When the neutral N vacancy (site 3 of 8) in ordered In0.375Al0.625N [Pm] (supercell of 32 atoms) is calculated with HSE06, the calculated largest gap near E_F is 1.516 eV, the calculated HOMO-LUMO gap is 0.000 eV, the net spin magnetic moment per cell is 1 Bohr magnetons and the maximum local spin moment is 0.036 Bohr magnetons.
We ran LDA on Hf4N8Nb2TaV [Fmm2] (remark: doubtful: it includes the strain energy of another functional's geometry) and found that its E_f is -1.8 eV atom⁻¹.
We ran PBEsol on Ge2PbSi [R3m] and found that its cell length a is 4.167 Å, its unit-cell edge length c is 20.78 Å, its D_calc is 6.065 g/cc, its mean nearest-neighbour (NN) spacing is 2.485 Å and its smallest interatomic separation is 2.392 Å.
When the neutral Mn vacancy in half-Heusler MnPtSb (24-atom cell, chemical potentials of the pure elements) is calculated with r2SCAN (remark: doubtful: it includes the strain energy of another functional's geometry), the defect formation energy is 1.8 eV.
When a Sc dopant on an Y site in B2C2Y [P4/mbm] (1 of 8 replaced) is calculated with PBE, the cell length a is 5.343 Å, the unit-cell edge length c is 3.542 Å, the average distance from the dopant site to its 16 nearest neighbors is 2.675 Å and the ΔV_atom/V_atom is -1.191 %.
When a Pb dopant on a Fe site (site 2 of 2) in BiFe2LaO6 [R3] (1 of 6 replaced) is calculated with r2SCAN, the net spin magnetic moment per cell is 4.003 Bohr magnetons and the maximum local spin moment is 3.973 Bohr magnetons.
We ran r2SCAN+D3(BJ) on a sheet of ZrTe5 [Cmcm] (1 layer) and found that its E_f is -0.5 eV atom⁻¹.
We ran r2SCAN on La2Ag4MgIn [P4/mmm] and found that its density of states within about 0.4 eV of the Fermi energy is 0.585 states/eV per atom and its mixing enthalpy with respect to Fm-3m LaAg2In and Fm-3m LaAg2Mg is 4.560 meV atom⁻¹.
We ran LDA on a Te dopant on an I site in γ-cuprous iodide (1 of 16 replaced) (remark: doubtful: it includes the strain energy of another functional's geometry) and found that its substitutional energy is 0.9 eV.
When the (110) surface of Bi2CdSi [I-42d] (6.9 Å thick film) is calculated with r2SCAN, the conduction band minimum below the vacuum level is 4.4 eV.
We ran r2SCAN on an In dopant on a Cd site (site 1 of 6) in Cd6S5Se [Cm] (1 of 18 replaced) and found that its substitutional energy is 1.0 eV.
We ran PET-MAD-S 1.6 (machine-learned potential) on lithium nitride hydride [I41/a] and found that its mean atomic volume is 10 Å³ per atom. As measured, it has a volume of 9.79 Å³/atom (293 K, diffraction).
We ran PBEsol on the (001) surface of As2Cr2I2V [C2/m] (12.2 Å thick film) and found that its mean nearest-neighbour (NN) spacing is 2.550 Å, its film thickness (nucleus to nucleus) is 9.831 Å and its smallest interatomic separation is 2.442 Å.
When a Sb dopant on a Si site (site 4 of 8) in Si8TaTi2Zr [Pmm2] (3.12% Sb doping) is calculated with r2SCAN, the density of states within about 0.4 eV of the Fermi energy is 0.353 states/eV per atom.
We ran PBEsol on the (0001) surface of hcp metallic rhodium (10.8 Å thick film) and found that its vacuum work function is 5.3 eV. Experimentally, Rh (fcc, Fm-3m) has a work function of 4.98 eV (298 K).
When an atomically thin sheet of S8SnTi3 [P-3m1] (2 layers thick) is calculated with PBE+rVV10L, the vacuum work function is 6.1 eV.
We ran PBEsol on the (110) surface of niobium metal (4.6 Å thick film) and found that its vacuum work function is 4.5 eV. In the lab, it shows a work function of 4.63 eV ((110) face).
When P substituting for Si (site 3 of 5) in SnSi5 [P-3m1] (2.5% P) is calculated with PBEsol, the density of states within about 0.4 eV of the Fermi energy is 0.134 states/eV per atom.
When an atomically thin sheet of CuO2Sn [P4mm] (1 monolayer) is calculated with PBE+D3(BJ), the vacuum work function is 4.9 eV.
When the (100) surface of tetragonal hafnium dioxide (10.8 Å thick film) is calculated with HSE06@PBE, the valence band maximum below the vacuum level is 7.1 eV.
We ran MACE-MPA-0+D3(BJ) (machine-learned potential) on Ag4OS7Si2Zn2 [P1] and found that its E_f is -0.7 eV atom⁻¹.
We ran rev-vdW-DF2 on a vanadium dopant on a Mo site (site 4 of 4) in MoSTe [P3m1] (8.33% V doping) and found that its cell length a is 3.352 Å, its average distance from the dopant site to its 6 nearest neighbors is 2.524 Å and its ΔV_atom/V_atom is -0.150 %.
We ran PBE0@PBE on Al2CdHfO6 [P-3m1] and found that its calculated largest gap near E_F is 4.137 eV and its calculated HOMO-LUMO gap is 4.137 eV.
We ran PBEsol on a neutral Bi-on-Ni antisite defect (next to 3 Au, 3 Bi, 2 In and 3 Ni) in AuBiInNi2 [P3m1] (supercell of 30 atoms) and found that its density of states within about 0.4 eV of the Fermi energy is 0.460 states/eV per atom.
We ran PBE on the (110) surface of GaH2LiNa [I4mm] (8.5 Å thick film) and found that its vacuum work function is 2.2 eV.
When a film with its surfaces parallel to the (001) planes of nickel monosilicide (approx. thickness 8 Å, Pd instead of the outermost Ni) is calculated with PW91, the calculated E_gap is 0.0 eV.
We ran vdW-DF-C09 on CaS2Se2Sn3 [P4/mmm] and found that its bulk modulus B_0 is 59 GPa.
When the (010) surface of Cd3Zn2Se4Te [Cm] (8.6 Å film) is calculated with PBE+D3, the conduction band minimum below the vacuum level is 3.9 eV.
When ordered InAs0.5Sb0.5 [P3m1] is calculated with PBE, the mean atomic volume is 33 Å³ per atom.
We ran PBE on the neutral O vacancy (site 1 of 4) in KLaO6Ti2 [Cm] (30-atom cell, chemical potentials of the pure elements) and found that its defect formation energy is 5.1 eV.
We ran PET-OMat-S (machine-learned potential) on FeNi6Pt [Fm-3m] and found that its E_f is -0.1 eV atom⁻¹.
We ran PBEsol on a film with its surfaces parallel to the (111) planes of Fe3Pt (approx. thickness 8 Å, Pd instead of the outermost Pt) and found that its density of states within about 0.2 eV of the Fermi energy is 1.172 states/eV per atom and its maximum local spin moment is 2.803 Bohr magnetons.